Computed values

[PBE0@PBE] ordered Sn₁.₅Ge₀.₅SiN₄ (Pm): calculated smallest direct gap = 2.997 eV
[AM05] AlSb (Pa-3) (remark: doubtful: the gap is so narrow that the bands may be crossed or inverted): calculated smallest direct gap = 0.021 eV [lab value: AlSb (F-43m): smallest direct gap 2.3 eV]
[PBE+D3(BJ)] ordered Ge₀.₂₅Si₀.₇₅O₂ (P3), under uniaxial strain of -0.8% in the [0001] direction: mean electron effective mass = 0.62 electron masses
[GFN1-xTB (tight binding)] Mo3ReS8 (Imm2) (remark: doubtful: it relaxed to a cell whose proportions differ from the given one's by over 8%): volume = 18 Å³ per atom
[PBE] NbNiC (niobium nickel carbide) (Pmma): largest spin moment on one atom = 0.000 μB
[PBEsol] Mo-Ir-Co compound Mo₂IrCo (P3m1), ε_biax = +1% in the (0001) plane, all other strains zero: net magnetic moment = 0.2 μB per atom
[PBE] LaFe₄C₄ (lanthanum iron carbide) (P4₂/nmc): net magnetic moment = 0.2 μB per atom
[PBEsol] BiSb5Se3Te6, sheet, +1.5% uniaxial strain along a shortest lattice vector (remark: doubtful): hole mass (harmonic mean over directions) = 0.412 m_e
[MACE-MPA-0 (machine-learned potential)] TiVWGe6 (P2): formation energy = -0.2 eV per atom
[GFN1-xTB (tight binding)] In2Ga3AsN4 (P1), +2.4% uniaxial strain along [001]: energy relative to the unstrained cell = 2.899 meV/atom, uniaxial stress, positive in tension = 2.470 GPa
[WC] Pd₃Co₃GeSi₂ (P6̄): net magnetic moment = 0.2 μB per atom
[PBEsol+SOC] Ir-Pt compound Ir₃Pt (Imm2): density of states within about 0.2 eV of the Fermi level = 1.379 states/eV per atom, mean Fermi velocity = 3.243 10⁵ m/s
[vdW-DF2] Ti₄ZnGeC₂ (P6̄m2): volume = 15 Å³ per atom
[PET-OMat-S (machine-learned potential)] Y3InC (Pm-3m), -2.4% biaxial strain in the (110) plane: volume = 23 Å³ per atom
[SevenNet-0+D3(BJ) (machine-learned potential)] ordered WSe₁.₂₅Te₀.₇₅ (Cm): lowest optical phonon at the zone centre (negative if imaginary) = 14.01 cm⁻¹
[PET-MAD-S 1.6 (machine-learned potential)] Zr₂CSi (Pmm2) (remark: without LO-TO splitting): highest zone-center phonon frequency = 402 cm⁻¹
[PET-MAD-S 1.6 (machine-learned potential)] In₂GaAs₃ (indium gallium arsenide) (Cc), +1.5% [001]/[010] shear strain: energy relative to the unstrained cell = 0.665 meV/atom, shear stress = 0.515 GPa
[r2SCAN] WMo₂N₃ (tungsten molybdenum nitride) (P6₃/mmc), (0001)-plane biaxial strain: -1.6%: density of states within about 0.4 eV of the Fermi level = 0.444 states/eV per atom
[PBE] ordered BaZr₀.₅Ti₀.₅O₃ (P4mm), (110)-plane biaxial strain: +3% (remark: doubtful): energy relative to the unstrained cell = 17.68 meV/atom
[SCC-DFTB (tight binding)] hexagonal diamond silicon (P6₃/mmc), under uniaxial strain of -1.2% in the [11̄00] direction: energy relative to the unstrained cell = 1.488 meV/atom, uniaxial stress, positive in tension = -1.949 GPa
[EAM (force field)] Co-Ag-Cu compound Co₂Ag₃Cu₁₁ (P3m1): volume = 13 Å³ per atom
[PBEsol] Ba₂HfNbO₆ (barium hafnium niobium oxide) (P4/mmm): density of states within about 0.2 eV of the Fermi level = 0.230 states/eV per atom
[AM05] B2 CuPd, ε_biax = +2% in the (001) plane, all other strains zero: lowest optical phonon at the zone centre (negative if imaginary) = 196.4 cm⁻¹
[Stillinger-Weber (force field)] ordered ZnS₀.₅Se₀.₅ (P6₃mc), (0001)-plane biaxial strain: +3%: volume = 22 Å³ per atom